Computed values

| Crystal | Symmetry | System | Functional | Remark | Result | experiment |
|---|---|---|---|---|---|---|
| RbSc2Ti3N6 | P-3m1, #164 | - | r²SCAN | - | volume 11 Å³ per atom | - |
| SrPdSe | Cmcm | - | HSE | - | calculated band gap 0.9 eV | - |
| In8Bi | I4/mmm, #139 | - | r2SCAN+rVV10 | - | net moment 0.0 μB per atom | - |
| NaTi3C2O2 | R-3m, #166 | - | r²SCAN | - | shear modulus 136 GPa; Young's modulus 327 GPa | - |
| Y3Ge2 | R-3 | (0001) surface | GGA-PBEsol | - | work function 3.1 eV | - |
| LaTh2Ni | Pnma | - | r2SCAN+rVV10 | - | bulk modulus 52 GPa | - |
| ordered Cu3PSe2.5S1.5 | Pm, #6 | - | DD-RSH-CAM with spin-orbit coupling | - | calculated excess of the least direct gap over the band gap by DD-RSH-CAM 0.15 eV | - |
| BaBi2O6 | P-31m, #162 | (11-22) slab | r²SCAN | - | surface energy 0.8 J/m² | - |
| Tm2Ru3Ge5 | Ibam, #72 | - | r²SCAN | - | density 9.69 g/cm³; energy above competing phases -33 meV/atom; states at Fermi level 0.14 per eV per atom | - |
| Pb2AcBr2F5 | C2/m | - | r2SCAN+rVV10 | - | energy of formation -2.9 eV per atom | - |
| B3S4I | P3121 | - | r²SCAN | - | volume 33 Å³ per atom | - |
| BaMgO2 | P3_121, #152 | - | an estimate of Ce³⁺'s light (r2SCAN+U ΔSCF and a learned potential's force constants, scaled to measurement) | - | estimated energy of Ce³⁺'s 5d-4f emission 3.15 eV | - |
| HfZrCuZn2Al | Cm | - | r²SCAN | - | net moment 0.3 μB per atom | - |
| BaLa3Zn4 | Im-3m | - | r²SCAN | - | mean energy of a set of vacancies 1.03 eV | - |
| KLaTe2 | R-3m, #166 | - | r2SCAN+rVV10 | - | volume 38 Å³ per atom | volume 38.36 Å³/atom (diffraction) |
| ordered CuHg0.5Zn2.5AlTe5 | C2, #5 | (101) slab | r2SCAN+rVV10 | - | ionization potential 5.2 eV | - |
| thorium oxycarbonate | P-62c, #190 | - | r2SCAN+rVV10 | - | bulk modulus 161 GPa | - |
| Bi6O8Te | R-3, #148 | - | r²SCAN | - | electronic permittivity by r2SCAN 6.34 | - |
| BiTiRuO6 | P312, #149 | - | r2SCAN+rVV10 | - | electrons' distance to the next band at their edge 0.23 eV; holes' least distance to the next band, among the states near their edge 0.53 eV; hole mass in the lightest direction 0.61 mₑ; hole mass in the heaviest direction 0.62 mₑ; distance from the holes' edge to the other spin's 0.00 eV; holes' distance to the next band at their edge 0.65 eV | - |
| Li2FeSiO4 | Pmn21 | - | a search for hops corrected in HSE06 (with a learned potential, which alone relaxed some or all structures) | - | migration barrier for Li by vacancies along the easiest path, by HSE06 0.76 eV | - |
| BaHfN2 | P4/nmm | - | HSE | - | calculated band gap 2.2 eV | band gap 2.17 eV (polycrystal, optical absorption edge) |
| NdTaO4 | P21/c | - | G0W0@r2SCAN | 4f levels left out | least direct gap by G0W0 from r2SCAN 5.77 eV; excess of the least direct gap over the band gap by G0W0 from r2SCAN 0.13 eV | - |
| TlHo3(AsO4)4 | Pmmn, #59 | (010) slab | band alignment in G0W0 (on r2SCAN's bands) | 4f levels left out | ionisation energy by G0W0 9.74 eV; electron affinity by G0W0 at the most stable face 4.82 eV | - |
| Ni5Pd3 | R-3m, #166 | - | r²SCAN | - | energy of formation 0.1 eV per atom | - |